Calculated properties

| compound | space group | system | method | remark | calculated band-gap energy [eV] | measured |
|---|---|---|---|---|---|---|
| antifluorite disodium telluride | - | -1.6% [110] uniaxial strain | rev-vdW-DF2 | - | 2.00 | - |
| CsCl-type RhBe | - | - | LAK | - | 0.00 | - |
| ScYN₂ | No. 123 | - | PBEsol | - | 0.00 | - |
| galena (PbS) | Fm-3m | +3% biaxial strain in the (001) plane | GW (G₀W₀@PBE) | - | 0.89 | unstrained PbS (NaCl type, Fm-3m): band gap 0.42 eV |
| CuAu-ordered GaAlAs2 | P-4m2 | +1.6% uniaxial strain along [001] | HSE06@PBE | - | 1.72 | - |
| zinc blende cadmium monosulfide | No. 216 | (110) biaxial strain, ε = +0.75% | r²SCAN | - | 1.55 | unstrained CdS (sphalerite, F-43m): band gap 2.42 eV (298 K) |
| zinc blende gallium monoarsenide | - | - | GW (G₀W₀@PBEsol) | - | 1.16 | band gap 1.42 eV (cubic, direct) |
| NiPtSi₄ | No. 166 | - | LAK | - | 0.00 | - |
| Al₂InPAs₂ | No. 119 | - | PBEsol | - | 1.17 | - |
| wurtzite aluminium nitride | - | -1.2% [11̄00] uniaxial strain | PBEsol0 | - | 6.31 | unstrained AlN (wurtzite, P63mc): band gap 6.2 eV (298 K) |
| VNaCs₂Cl₆ | No. 225 | - | r²SCAN+rVV10 | - | 0.00 | band gap 2.64 eV (optical absorption) |
| Zr₂TiN₃ | No. 164 | using the HfZr₂N₃ cell parameters | PBEsol | - | 0.00 | - |
| lithium calcium germanate | No. 121 | - | HSEsol | - | 6.02 | - |
| ordered Sc₀.₅Al₀.₅N | No. 166 | - | LDA | - | 0.62 | - |
| GaBAs₂ | No. 160 | +3% uniaxial deformation along [0001], cell otherwise fixed | PBEsol | doubtful: the gap is so narrow that the bands may be crossed or inverted | 0.03 | - |
| HInO2 | Pmn21 | - | PBEsol | - | 2.03 | optical gap 3.7 eV (at an unstated temperature, by diffuse reflectance, on a powder) |
| alpha-yttrium dicarbide | - | -1% [001] uniaxial strain | PBEsol | - | 0.00 | unstrained YC2 (CaC2 type (C11a), body-centred tetragonal, I4/mmm): band gap 0 eV (a metal, no gap) |
| B1 sodium bromide | - | P = 0.5 GPa | GW (G₀W₀@PBE) | - | 6.65 | NaBr (rock-salt, Fm-3m) at ambient pressure: band gap 7.5 eV (approximate) |
| ordered AlP₀.₅Sb₀.₅ | No. 115 | +1.5% uniaxial deformation along [001], cell otherwise fixed | HSE06 | - | 1.18 | - |
| O3-RhNaO₂ | - | - | HSE06@PBE | - | 3.07 | band gap 1.8 eV (298 K, UV-vis diffuse reflectance) |
| TaSiB₂ | No. 166 | using the TaSiC₂ cell parameters | PBE | - | 0.00 | - |
| half-Heusler MgLiAs | - | P = 20 GPa | GW (G₀W₀@PBEsol) | - | 1.78 | - |
| CdCl2-type cadmium dibromide | No. 166 | - | HSE06@PBE | - | 3.77 | band gap 4.5 eV |
| boron nitride | No. 187 | (0001) in-plane biaxial strain of -3%, no out-of-plane cell relaxation | HSE06@PBE | - | 5.84 | unstrained BN (P-6m2): optical gap 6.04 eV (deep-UV cryogenic micro-photoluminescence of the exciton) |
| Ga2InAs2Sb | I-4m2 | - | optB88-vdW | - | 0.00 | - |
| NiCoSi₄ | No. 123 | - | PBEsol | - | 0.00 | - |
| PtCu3 | Pm-3m | at 1.5 GPa | PBEsol | - | 0.00 | PtCu3 (ordered L1_2, Pm-3m) at ambient pressure: band gap 0 eV (metallic, no gap) |
| K₂O₆BrCl | No. 160 | - | PBE0 | - | 6.64 | - |
| LuAsO₃ | No. 167 | - | HSE06@PBE | - | 1.09 | - |
| IrRuSi₂ | No. 123 | using the RuCoSi₂ cell parameters | r²SCAN | - | 0.00 | - |
| zinc monoxide | No. 216 | -1.2% [110] uniaxial strain | GW (G₀W₀@PBE) | - | 1.79 | unstrained ZnO (zinc blende, F-43m): band gap 3.27 eV |
| Ge₅Si | No. 156 | - | PBE0 | - | 1.65 | - |